DFT results

Ca3MgN (Pm-3m), on the lattice of Sr3MgN by r2SCAN+D3(BJ) → calculated energy gap 0.00 eV
In2Al2AsSb3 (Pmm2) by HSE06 hybrid DFT → calculated energy gap 0.98 eV
Na₂CsNbO₄ (I4̄2m, No. 121), -3% equibiaxial strain in (001), other strain components zero by HISS → calculated energy gap 6.39 eV
La₆Cd₃In (Pmm2, No. 25), with the lattice vectors of La₆Tl₃In by HSE06 hybrid DFT (remark: doubtful: it relaxed to a cell whose proportions differ from the given one's by over 8%) → calculated energy gap 0.00 eV
Pb₄CdS₅ (R3̄m, No. 166) by HSE06 hybrid DFT → calculated energy gap 0.92 eV
Sb₄S₅Te (C2/m, No. 12) by HSE03 → calculated energy gap 0.00 eV
cubic strontium chloride, -2.4% (111) biaxial strain by evGW0@r2SCAN → calculated energy gap 8.06 eV [experiment: unstrained SrCl2 (Fm-3m): band gap 7.5 eV (Cl K and L2)]
Y₄ZnSi₃ (P4/mmm, No. 123), with the lattice vectors of Y₄ZnGa₃ by HISS → calculated energy gap 0.00 eV
YAl3O6 (R3), +2.25% uniaxial strain along [0001], other dimensions held by HSE06 hybrid DFT → calculated energy gap 6.90 eV
body-centered cubic lithium metal, ε_[001] = +1.2%, uniaxial by HSE06 hybrid DFT → calculated energy gap 0.00 eV [experiment: unstrained Li (bcc, Im-3m): band gap 0 eV (a metal, no gap)]
SrAuIn₂Ge (I4mm, No. 107), ε_[110] = -0.5%, uniaxial by HSE06 hybrid DFT → calculated energy gap 0.00 eV
ZrNbAs (I4/mmm), -1.6% biaxial strain in the (001) plane by HSE06 hybrid DFT → calculated energy gap 0.00 eV
indium vanadate-III by HSE06 hybrid DFT → calculated energy gap 4.66 eV
ScIn₂N₃ (P3̄m1, No. 164) by HSE06 hybrid DFT → calculated energy gap 2.22 eV
AuBiW₂O₈ (P1̄, No. 2) by HSE06 hybrid DFT → calculated energy gap 3.00 eV
Mg₂PdO₄ (Cmmm, No. 65) by rSCAN → calculated energy gap 1.99 eV